Calculated properties

A neutral vacancy on the In sublattice (VIn) (6-fold site) in In2GaAlO6 [No. 1] (30-atom cell) was studied in DFT-PBEsol, where its average outward breathing displacement of the defect's nearest neighbours equals 0.155 Å and its maximum change in position of a host atom equals 0.384 Å.
A substitutional Se impurity at the C site (SeC) in Hf4C3N [No. 221] (1 in 12) was studied in DFT-r2SCAN (remark: doubtful: the k-mesh, or the interpolation on it, may be too coarse), where its mean density of states in a window of roughly ±0.4 eV centred on EF equals 0.176 states/eV per atom.
Within r²SCAN+D3(BJ)-ATM, the (10-11) surface of C [R-3] (10.3 Å film, hydrogen-capped) is found to have a VBM depth below vacuum of 4.03 eV.
Within PBE0+D3(BJ), Sr2ZrSnO6 [No. 123] is found to have a calculated electronic band gap of 5.13 eV.
An isolated sheet of molybdenum(IV) sulfide was studied in DFT-r2SCAN, where its VBM depth below vacuum equals 6.09 eV.
A (11-20)-oriented surface of O3-type sodium chromium disulfide [No. 166] (7.1 Å film) was studied in DFT-r2SCAN, where its net magnetization equals 0.75 μB/atom.
A thin film exposing the (11-20) face of dicalcium nitride (about 9 Å thick, with Mg for the outermost Ca) was studied in DFT-PBEsol, where its mean density of states in a window of roughly ±0.2 eV centred on EF equals 0.385 states/eV per atom.
Within PET-OMat-S (machine-learned potential), MnFe2Ni3 [No. 10] is found to have a bulk modulus K of 119 GPa.
Within WC, a thin film exposing the (110) face of CoAgAl2 (about 8 Å thick (on the ordered crystal's own axes)) is found to have a mean density of states in a window of roughly ±0.2 eV centred on EF of 0.489 states/eV per atom and a largest local magnetic moment (spin contribution) of 0.096 Bohr magnetons.
Within DFT (LDA), Si2CGe [No. 156] is found to have a mean density of states in a window of roughly ±0.4 eV centred on EF of 0.234 states/eV per atom.
Within DFT-PBE, In2BiGaO6 [R3] is found to have a mean atomic volume of 13.1 Å³ per atom.
Within optB88-vdW, ordered Sn0.5Ge0.5O2 [No. 3] (remark: doubtful: it includes the strain energy of another functional's geometry) is found to have a ΔHf of -1.39 eV/atom.
Within DFT-PBEsol, a thin film exposing the (110) face of nickel monoaluminide (about 14 Å thick, with Fe for the outermost Al) is found to have a nearest-neighbor distance averaged over all atoms of 2.443 Å, a distance between the outermost atomic planes of 12.15 Å and a minimum distance d_min from a substitution site to any atom in the rest of the slab of 2.456 Å.
Within DFT-PBEsol, the (001) surface of LaNbO4 [I41/a] (5.7 Å film) is found to have a VBM depth below vacuum of 6.80 eV.
A (110)-oriented surface of SrCaSbI [No. 123] (9.9 Å film) was studied in PBE+D4, where its calculated minimum vertical band gap equals 0.477 eV.
A neutral vacancy on the O sublattice (VO) in alpha-cristobalite silicon dioxide [No. 92] (24-atom cell, Si-rich) was studied in SevenNet-l3i5 (machine-learned potential), where its energy of formation equals 1.06 eV.
Within PET-OMat-S (machine-learned potential), a (11-20)-oriented surface of K2Sn2CTe [No. 156] (3.8 Å film) is found to have a surface energy γ of 0.06 J/m2.
Within PBEsol+D3(BJ), a (11-20)-oriented surface of alpha-aluminium hydride (6.7 Å film) is found to have a calculated electronic band gap of 2.13 eV. As measured, bulk AlH3 (R-3c) has an optical gap of 3.72 eV (powder, UV-vis diffuse reflectance absorption edge).
Within DFT-PBEsol, a (11-20)-oriented surface of Ru4Co3 [No. 166] (5.2 Å film) is found to have a net magnetization of 0.64 μB/atom.
Within DFT-PBEsol, TiCo [No. 221] (remark: not the ground state) is found to have a mean atomic volume of 12.6 Å³ per atom.
Within r²SCAN+rVV10, a (11-20)-oriented surface of AlB2-type yttrium diboride [No. 191] (11.5 Å film) is found to have a mean density of states in a window of roughly ±0.2 eV centred on EF of 0.358 states/eV per atom.
A neutral vacancy on the Al sublattice (VAl) in RhAl2 [No. 123] (24-atom cell, Al-rich) was studied in DFT-r2SCAN, where its energy of formation equals 1.72 eV.
Within DFT-r2SCAN, NaMgP [Cmc21] is found to have a cell length a of 4.292 Å, a lattice constant b of 7.431 Å, a c of 9.341 Å, a calculated density of 1.745 g/cm3, a nearest-neighbor distance averaged over all atoms of 2.648 Å and a mean nearest-neighbour (NN) distance of phosphorus for a coordination number of 3 of 2.501 Å.
Within DFT-PBE, a neutral Rh vacancy in LaLuRh6B4 [P6/mmm] (36-atom cell) is found to have a mean density of states in a window of roughly ±0.4 eV centred on EF of 0.396 states/eV per atom.
A neutral vacancy on the C sublattice (VC) (next to 4 Hf and 2 Ti) in Hf3Ti3C2N4 [No. 8] (36-atom cell, from the pure elements) was studied in DFT-PBEsol, where its energy of formation equals 1.41 eV.
Within PET-OMAD-S (machine-learned potential), a neutral Te vacancy in SnCdTe2 [R-3m] (28-atom cell, from the pure elements) is found to have an energy of formation of 1.67 eV.
Within LAK, a (11-20)-oriented surface of ScCuS2 [No. 156] (9.3 Å film) is found to have a calculated minimum vertical band gap of 1.466 eV. Experiment gives bulk ScCuS2 (P3m1) a smallest direct gap of 2.3 eV (optical absorption).
Within MACE-MPA-0 (machine-learned potential), Co2Cu [No. 10] is found to have a mean atomic volume of 11.3 Å³ per atom.
Within DFT-PBEsol, a (110)-oriented surface of fcc copper (6.3 Å film) is found to have a workfunction of 4.46 eV. When it is measured, the work function is 4.7 eV (fcc, (110) face).
Within DFT-PBEsol, a (110)-oriented surface of B3 magnesium selenide (8.4 Å film) is found to have a VBM depth below vacuum of 6.33 eV.
Within PET-OMat-S (machine-learned potential), TiTaRuCo [No. 99] is found to have a mean atomic volume of 14.7 Å³ per atom.
An isolated sheet of In3Ga3Se2Te4 [No. 8] (2 layers) was studied in HSE06@PBE, where its calculated electronic band gap equals 1.58 eV.